DFT results

With rSCAN, we obtain for a sheet of BN in P-6m2 (1 layer) a valence band maximum below the vacuum level of 6.12 eV.
With DFT (PBE), we obtain for the ScTe$_2$Sb$_3$Se (11-20) surface in R3m (8.3 Å thick film) a valence band maximum below the vacuum level of 4.23 eV.
Calculations on a (001) slab of elemental silver (Ag) (8.1 Å thick film) with DFT (PBEsol) yield an E$_{surf}$ of 1.11 J/m^2. Experimentally, Ag (Fm-3m) has a mean surface energy of 1.14 J/m² (crystal-vapour).
Calculations on M'-type yttrium tantalate with HSEsol yield a theoretical energy gap of 5.53 eV. Experimentally, YTaO4 (P2/c) has a band gap of 5.1 eV (powder, absorption edge and luminescence excitation).
With DFT (PBEsol), we obtain for the (110) surface of CoFe in Pm-3m (7.9 Å film) an average nearest-neighbor distance of 2.377 Å, an extent of the slab's atomic coordinates along the surface normal of 5.991 Å and a min. internuclear distance of 2.330 Å.
With DFT (PBEsol), we obtain for Ge substituting for P (site 2 of 3) in Ga4AlP5 in I-4m2 (20% Ge) a lattice parameter along the a axis of 3.821 Å, a cell parameter along the c axis of 28.42 Å, a ⟨d$_{NN}$⟩ (dopant site, 4-fold coordination) of 2.503 Å and a relative variation of the volume per atom of 2.842 %.
With SevenNet-l3i5 (machine-learned potential), we obtain for the (010) surface of Ni2GeSi in P21/m (5.1 Å film) an E$_{surf}$ of 1.31 J/m^2.
Calculations on a neutral cadmium self-interstitial in Sn$_2$CdTe$_3$ in P-3m1 (calculated in a cell of 24 atoms) with r2SCAN meta-GGA yield a DOS near E$_F$ (about ±0.4 eV) of 0.220 states/eV per atom.
With r2SCAN meta-GGA, we obtain for a (100) film of TaW (about 10 Å thick, with Mo for the outermost Ta) a work function Φ of 3.95 eV.
With optB88-vdW, we obtain for a neutral hafnium antisite on the tantalum site (site 3 of 3) in NbTa$_3$Hf$_2$C$_6$ in Pm (24-atom simulation cell, with respect to the elemental phases) (remark: doubtful: it includes the strain energy of another functional's geometry) a ΔE$_f$ of -0.83 eV.
With optB88-vdW, we obtain for the CdMgTe$_2$ (110) surface in I-42d (6.9 Å thick film) a theoretical minimum vertical band gap of 2.121 eV.
With r2SCAN+rVV10, we obtain for ThSb2 in P4/nmm (remark: doubtful: it includes the strain energy of another functional's geometry) a ΔH$_f$ of -0.93 eV/atom.
With PET-OMat-S+D3(BJ) (machine-learned potential), we obtain for a neutral vacancy on the yttrium sublattice in yttrium scandate (YScO$_3$) in P-1 (30-atom simulation cell, with respect to the elemental phases) a ΔE$_f$ of 12.22 eV.
Calculations on a (11-20) slab of cesium monoxide (Cs$_2$O) in R-3m (6.4 Å thick film) with PBE+D3(BJ) yield a valence band maximum below the vacuum level of 2.26 eV.
With PW91, we obtain for a neutral aluminum self-interstitial in NbAlPb$_2$O$_6$ in P4/mmm (30-atom simulation cell, with respect to the elemental phases) (remark: doubtful: it includes the strain energy of another functional's geometry) a ΔE$_f$ of 3.19 eV.
Calculations on B2 MnNi with DFT (PBE) yield a DOS near E$_F$ (about ±0.4 eV) of 0.712 states/eV per atom, a degree of spin polarisation around E$_F$ of -44.65 % and a highest spin moment of any atom of 3.533 Bohr magnetons.